DFT results

Crystal  Symmetry  System  Method  Remark  Result  expt.
LaCu<sub>5</sub>  F-43m  -  WC  -  density of states within about 0.2 eV of the Fermi energy 0.508 states/eV per atom  -
Hf<sub>2</sub>Ag  I4/mmm  in the Ti<sub>2</sub>Ag lattice  BEEF-vdW  -  density of states within about 0.2 eV of the Fermi energy 0.672 states/eV per atom; Fermi velocity averaged over the Fermi surface 4.279 10⁵ m/s  -
BaZnCd<sub>3</sub>  I4mm  in the BaZnIn<sub>3</sub> lattice  HISS  -  density of states within about 0.2 eV of the Fermi energy 0.611 states/eV per atom  -
VTa<sub>2</sub>W<sub>3</sub>  P4/mmm  -  PBEsol  -  lowest optical-branch frequency at the BZ center (negative for an imaginary mode) 66.23 cm⁻¹; basal-plane ρ<sub>e</sub>-ph at room temperature 6.739 μΩ cm; ρ<sub>ph</sub>(300 K) along c 8.639 μΩ cm; electron-phonon coupling constant λ 0.458; 300 K electron mean free path 10.38 nm  -
CaHfGa  P4/nmm  -  vdW-DF3-opt2  -  density of states within about 0.2 eV of the Fermi energy 0.771 states/eV per atom  -
TiSiC<sub>2</sub>  P3m1  -  N12  doubtful  effective mass of electrons 0.23 m₀  -
chromium diarsenide  C2/m  +4.5% [001] uniaxial strain  r2SCAN  -  lowest optical-branch frequency at the BZ center (negative for an imaginary mode) 126.6 cm⁻¹  -
ordered In<sub>0.25</sub>Al<sub>0.75</sub>Sb  Pmm2  +1.6% [100] uniaxial strain  r2SCAN  -  static dielectric constant κ 12.8  -
ordered In<sub>0.5</sub>Ga<sub>0.5</sub>I<sub>3</sub>  C2  -  optB86b-vdW  -  hole eff. mass (directional harmonic avg.) 1.081 m₀  -
B<sub>3</sub>N<sub>2</sub>P  I-4m2  -  GAM  -  lowest optical-branch frequency at the BZ center (negative for an imaginary mode) 366.7 cm⁻¹; mean high-frequency relative permittivity 7.518; orientationally averaged refractive index in the long-wavelength limit 2.742  -
GaAlBP<sub>3</sub>  Imm2  -  PBEsol  -  speed of sound (longitudinal, polycrystalline) 7.623 km/s; polycrystalline shear wave velocity 4.408 km/s; θ<sub>D</sub>^el 565.2 K  -
rock-salt ZnO  Fm-3m  -1.5% uniaxial strain along [111], other dimensions held  r2SCAN  -  ⟨d<sub>NN</sub>⟩ 2.123 Å; shortest O–neighbor distance in the first coordination shell 2.123 Å; longest O bond length in the first coordination shell 2.123 Å  -
NaCdSb  P6<sub>3</sub>/mmc  -  PBEsol  without LO-TO splitting  highest optical phonon frequency at Γ 173 cm⁻¹  -
8H-silicon carbide  -  under an applied pressure of 6 GPa  r²SCAN+D4  without LO-TO splitting  highest optical phonon frequency at Γ 997 cm⁻¹  SiC (3-layer polytype, F-43m) at ambient pressure: highest zone-centre phonon 795 cm⁻¹ (Raman)
ordered In<sub>0.25</sub>Al<sub>0.75</sub>N  P3m1  ε = +3% along [0001], all other strain components zero  HLE17  -  theoretical minimum vertical band gap 1.525 eV  -
FrFeF<sub>6</sub>  R-3m  -  r²SCAN+SOC  -  largest atomic spin magnetic moment 2.480 μB; highest atom-resolved orbital moment m<sub>L</sub> in absolute value 0.003 μB  -
HfZrSnC  P-3m1  -  PET-OMat-S (machine-learned potential)  -  single-crystal elastic constant C44 88.99 GPa; ν<sub>VRH</sub> 0.245; speed of sound (longitudinal, polycrystalline) 5.081 km/s; polycrystalline shear wave velocity 2.954 km/s; θ<sub>D</sub>^el 373.4 K  -
Sr2SbSnP  P21/m  -  PET-MAD-S 1.6 (machine-learned potential)  without LO-TO splitting  highest optical phonon frequency at Γ 291 cm⁻¹  -
Ba<sub>2</sub>CaTe<sub>3</sub>  P-3m1  -  LDA  -  compression modulus 38 GPa  -
Ba<sub>2</sub>BeN<sub>2</sub>  I4/mmm  -  r2SCAN  -  volume 20.4 Å3/atom  -
Y<sub>3</sub>Sb<sub>2</sub>S  P-3m1  -  MACE-MPA-0 (machine-learned potential)  -  E<sub>form</sub> -1.41 eV atom⁻¹  -
PtRh<sub>2</sub>  P-3m1  in the PtPd<sub>2</sub> lattice  LDA  -  density of states within about 0.2 eV of the Fermi energy 1.621 states/eV per atom; Fermi velocity averaged over the Fermi surface 3.940 10⁵ m/s  -
In2AlAs2N  Imm2  -  LDA  -  E<sub>form</sub> -0.30 eV atom⁻¹  -
HfTiO4  Pmn21  -  LDA  -  theoretical energy band gap 1.52 eV  HfTiO4 (orthorhombic, Pbcn): optical gap 3.42 eV (film, as deposited, indirect allowed transition, XPS Hf:Ti 0.48:0.52, optical absorption)